Within PBE0-D3(BJ)//ωB97X-D3(BJ), gaseous PMe2(SMe) (name: (methanethiolato)dimethylphosphine) (remark: not checked against measurements; the ion is at best metastable) is found to have an adiabatic electron affinity (AEA) of -0.47 eV and a VDE (anion) of 1.07 eV. The C primary knock-on atom (PKA) in cubic carbon (C) in Fd-3m, No. 227 (bonded to 4 C, 184-atom cell at 0 K, kicked about 3° off [100], 52° from pointing at a bonded neighbour, on a line that passes 0.2 Å from the C atom 3.5 Å ahead, one trajectory after a recoil of 32.6 eV) was studied in HSE06 on r2SCAN geometries (remark: not checked against measurements; run without spin, though a magnetic state lies lower), where its stored energy E_stored of the displacement damage after structural relaxation equals 19.45 eV. A Hf atom (bonded to 4 O, and to 2 O of the surface) of intact adsorbed Hf(OMe)4 on (101) surface of α-cristobalite SiO2 with a single-silanol density of 4.9 nm⁻² (coverage 0.61 per nm²) was studied in PBEsol ΔSCF on r2SCAN+rVV10 geometries (remark: its lab check passed, but had no case like this; its calibration, in a metal, may not carry over; less sure for a transition metal in a compound), where its Hf 4f7/2 core-level binding energy (CLBE, from the surface's pre-adsorption vacuum level, aligned to one measured peak) equals 21.34 eV. A Hf-for-As substitution (Hf(As)) in monoclinic arsenic triselenide (As2Se3) in C2/m, No. 12 (on the 4i site with 6 Se neighbours at a mean 2.68 Å) was studied in DD-RSH-CAM (remark: spin-orbit coupling matters here, and is left out; less sure for a partly filled d or f shell; this method missed its lab check), where its charge-state transition level (+1/-1) referenced to the VBM equals 0.78 eV and its charge-state transition level (+1/-1) under the CBM equals 0.16 eV. A Ga atom (bonded to 4 O at 1.82 to 1.91 Å) in InGaZnO4 with an amorphous structure (defect-free, quenched sample 7) was studied in LAK on r2SCAN geometries (remark: such values missed their lab check; a learned potential made the glass; the sign means little, as η is near 1), where its gallium-71 quadrupolar coupling C_Q equals -15.7 MHz. Measurements on NiAl (Pm-3m) at ambient pressure find a = 2.88 Å. Within PBEsol, cubic nickel monoaluminide (NiAl) in Pm-3m, No. 221 (under a constant hydrostatic pressure of 4 GPa) is found to have an a of 2.843 Å. the gas-phase reaction Se(nPr)Cl → SeCl + nPr was studied in PBE0-D3(BJ), where its bond dissociation enthalpy (BDE) at 298 K equals 253.9 kJ/mol and its reaction entropy at 298 K and 1 bar equals 170 J/(mol K). cubic silicon (Si) in Fd-3m, No. 227 (in shear on (001) along [110], other stresses relaxed) was studied in r²SCAN, where its true shear stress τ at γ = 1.4% equals 1.15 GPa, its true shear stress τ at γ = 3.5% equals 2.88 GPa, its true shear stress τ at γ = 7% equals 5.73 GPa, its true shear stress τ at γ = 10.5% equals 8.44 GPa, its true shear stress τ at γ = 14% equals 10.9 GPa and its true shear stress τ at γ = 17.5% equals 13.1 GPa. A substitutional Ge atom (Ge(Ta)) in bcc tantalum was studied in r²SCAN (remark: the same calculation in PBEsol missed its lab check), where its isotropic elastic dipole (positive for lattice expansion) equals -3.8 eV. Within r2SCAN + T-matrix and Boltzmann transport, a Zn-for-Be substitution (Zn(Be)) in bromellite (beryllium oxide) (charge -2, no free-carrier scattering, 1e20 defects/cm³, averaged over directions) (remark: this method missed its lab check on dopants that give free carriers; the defect's scattering is probably a little low) is found to have a thermal conductivity (lattice part, 200 K) of 133 W/(m K), a thermal conductivity (lattice part, 400 K) of 91.1 W/(m K) and a thermal conductivity (lattice part, 600 K) of 71.2 W/(m K). The reaction PH3(g) + H* → PH2* + H2(g) (exchange with a surface group; the two bonds swap partners) at a surface Si atom on Si(001)-(2×1)-H surface, one C atom located just below the surface reaction site (2.36 nm² cell) was studied in ωB97M-V//r2SCAN+rVV10 (remark: not checked against measurements), where its forward reaction barrier from the adsorbed state equals 2.43 eV, its relative energy of the transition state (zero = separated reactants) equals 2.16 eV, its Eb,rev referenced to the adsorbed products equals 2.39 eV and its overall reaction barrier, maximum energy rise from any state to a subsequent state, including product desorption equals 2.43 eV. the gas-phase dissociative ionization e⁻ + SeO2(OH)2 → SeO(OH)2 + O⁺ + 2 e⁻ was studied in ωB97M-V//ωB97X-D3(BJ) (remark: not checked against measurements), where its thermochemical threshold at 0 K equals 16.18 eV. Within HSE06, SrZn11 in I41/amd (r2SCAN structure) is found to have a G/A (ballistic) across (001) of 0.271 ×10¹⁵ S/m², a G/A (ballistic) across (100) of 0.314 ×10¹⁵ S/m², a G/A (ballistic) across (110) of 0.307 ×10¹⁵ S/m², a G/A (ballistic) across (101) of 0.298 ×10¹⁵ S/m² and a G/A (ballistic) across (111) of 0.307 ×10¹⁵ S/m². an isolated pair of neutral N and Ag atoms (lowest electronic state found, spin-unrestricted) was studied in scalar-relativistic r2SCAN, where its excess of α over β electrons at an interatomic distance of 1.6 Å equals 2, its excess of α over β electrons at an interatomic distance of 1.8 Å equals 2 and its excess of α over β electrons at an interatomic distance of 2 Å equals 2. vacant O site in amorphous In–Zn oxide (In:Zn = 1:1) (162-atom sample no. 4) was studied in HISS + transition-state theory with r2SCAN prefactors (remark: a learned potential made the glass; not checked against measurements; the highest saddle's energy is only estimated), where its log10 of the defect diffusion coefficient in cm²/s for charge state +2 at 100 °C equals -23.4, its log10 of the defect diffusion coefficient in cm²/s for charge state +2 at 200 °C equals -18.7, its log10 of the defect diffusion coefficient in cm²/s for charge state +2 at 300 °C equals -15.6 and its log10 of the defect diffusion coefficient in cm²/s for charge state +2 at 400 °C equals -13.5. Within RPBE//r2SCAN+rVV10, the reaction O-H* + MoO2Cl2 → O-MoO2Cl* + HCl (first ligand exchange) on hydroxylated wurtzite ZnO(0001), with 5.6 bridging OH per nm² (1.08 nm² cell) (remark: r2SCAN+rVV10 missed its lab check on barriers; a higher saddle may lie on the way; the polar slab has an unscreened field) is found to have a relative energy of the transition state (zero = separated reactants) of -0.27 eV and an Eb,rev referenced to the adsorbed products of 0.62 eV.